Within SevenNet-l3i5 (machine-learned potential), cubic ordered Mo$_{0.75}$W$_{0.25}$O$_{2}$ (No. 221) is found to have a highest Γ-point phonon frequency of the simulation cell of 650.1 cm-1.
cubic Ag$_{4}$NbPt (No. 216) (cell parameters taken from NbPtCu$_{4}$) was studied in r²SCAN-L, where its mean density of states in a window of roughly ±0.2 eV centred on E$_{F}$ equals 0.583 states/eV per atom.
Within WC, rhombohedral B$_{2}$NP (No. 160) is found to have an average volume per atom of 8.8 A^3/atom.
Within PET-OMAD-S (machine-learned potential), orthorhombic Al$_{3}$PtRhRu (No. 38) ((001)-plane biaxial strain: -1.5%) is found to have an E$_{strain}$ of 6.747 meV atom⁻¹ and a half-trace of the in-plane stress tensor (compression negative) of -5.576 GPa.
Within DFT-HSE06, orthorhombic TiW$_{3}$ (No. 71) is found to have a softest optical mode frequency at q = 0 (negative if unstable) of 148.5 cm-1.
Within PET-MAD-S 1.6 (machine-learned potential), tetragonal CsNbSe$_{4}$Tl$_{2}$ (No. 121) is found to have an average volume per atom of 34.5 A^3/atom.
Within SG4, orthorhombic BPt$_{2}$ (No. 58) is found to have a mean density of states in a window of roughly ±0.2 eV centred on E$_{F}$ of 0.248 states/eV per atom.
Within DFT-HSE06, trigonal Cu$_{2}$GeSc$_{2}$Sn (No. 156) is found to have an average volume per atom of 17.8 A^3/atom.
rhombohedral FLuTe (No. 166) was studied in DFT-HSE06, where its E$_{f}$ equals -2.66 eV/atom.
tetragonal BaCa$_{2}$La (No. 123) was studied in DFT-r2SCAN, where its bulk modulus equals 16 GPa.
tetragonal K$_{2}$O$_{4}$RbRe (No. 82) (under 5 GPa) was studied in DFT-r2SCAN, where its volume strain ε$_{V}$ equals -11.64 %.
Within DFT (LDA), monoclinic AsNSr$_{6}$ (No. 12) (remark: without LO-TO splitting) is found to have a highest Γ-point phonon frequency of 316 cm-1.
tetragonal PtRh$_{2}$Sc (No. 123) was studied in DFT-PBEsol, where its Debye temperature Θ$_{D}$ from the average sound velocity equals 408.0 K.
tetragonal Ag$_{2}$CdTe$_{4}$Zr (No. 121) was studied in DFT-PBEsol, where its average volume per atom equals 32.6 A^3/atom.
triclinic AlAsIn$_{3}$N$_{2}$P (No. 1) was studied in r²SCANh, where its calculated bandgap equals 1.03 eV.
Within AM05, FeSi (Pm-3m) (at 3 GPa) is found to have an average volume per atom of 10.0 A^3/atom.
Within DFT-r2SCAN, B2NAs (P-4m2) is found to have an average volume per atom of 9.6 A^3/atom.
rhombohedral BInNP (No. 160) (under 15 GPa) was studied in HSEsol, where its average volume per atom equals 12.4 A^3/atom.
tetragonal B$_{2}$PtRh (No. 119) (under 4.5 GPa) was studied in DFT-r2SCAN (remark: without LO-TO splitting), where its highest Γ-point phonon frequency equals 841 cm-1.
monoclinic FrNbS$_{3}$SeTl$_{2}$ (No. 8) was studied in DFT-PBEsol, where its electron band mass equals 0.61 m₀.
monoclinic AlBeCuSe$_{3}$ (No. 8) was studied in DFT-r2SCAN, where its Al-site bond length averaged over the 4 nearest neighbours equals 2.400 Å.
Within DFT-r2SCAN, monoclinic GeIn$_{2}$N$_{4}$Zn (No. 6) is found to have an average volume per atom of 13.6 A^3/atom.
orthorhombic H$_{4}$PdSr (No. 71) was studied in r²SCAN+D3(BJ), where its total (electronic + ionic) dielectric constant equals 11.0.
Within PET-OMat-S (machine-learned potential), BaLaGa4 (P6/mmm) (remark: without LO-TO splitting) is found to have a highest Γ-point phonon frequency of 211 cm-1.
Lu6AlGaN2 (Fm-3m) was studied in DFT-PBEsol, where its average volume per atom equals 19.0 A^3/atom.
monoclinic AlInSe$_{3}$ (No. 9) was studied in DFT-PBEsol, where its average volume per atom equals 26.7 A^3/atom.
Within DFT-HSE06, tetragonal FGaMoO$_{4}$ (No. 129) (under 8 GPa) is found to have a calculated direct gap E$_{g}$,dir of 4.816 eV.
Within DFT-HSE06, trigonal Al$_{2}$LaSi$_{2}$ (No. 164) ((0001)-plane biaxial strain: +1%) is found to have a mean density of states in a window of roughly ±0.2 eV centred on E$_{F}$ of 0.323 states/eV per atom, an E$_{strain}$ of 1.797 meV atom⁻¹ and a half-trace of the in-plane stress tensor (compression negative) of 1.298 GPa.
monoclinic Cu$_{2}$GeS$_{2}$SeTeZn (No. 8) was studied in PET-MAD-S 1.6 (machine-learned potential), where its bulk modulus equals 66 GPa.
Within DFT-PBEsol, Ti4ZnInO2 (P-6m2) (+1.2% biaxial strain in the (10-10) plane) is found to have a softest optical mode frequency at q = 0 (negative if unstable) of 72.16 cm-1.
Within DFT-PBEsol, tetragonal O$_{4}$SnZn$_{2}$ (No. 122) (remark: without LO-TO splitting) is found to have a highest Γ-point phonon frequency of 644 cm-1. Measurements on O4SnZn2 (inverse spinel, Fd-3m) find a highest zone-centre phonon of 667 cm⁻¹ (ceramic, 300 K, Raman spectroscopy).
TiSnTaSe6 (P3m1) (-1% biaxial strain in the (10-10) plane) was studied in rVV10, where its softest optical mode frequency at q = 0 (negative if unstable) equals 20.67 cm-1.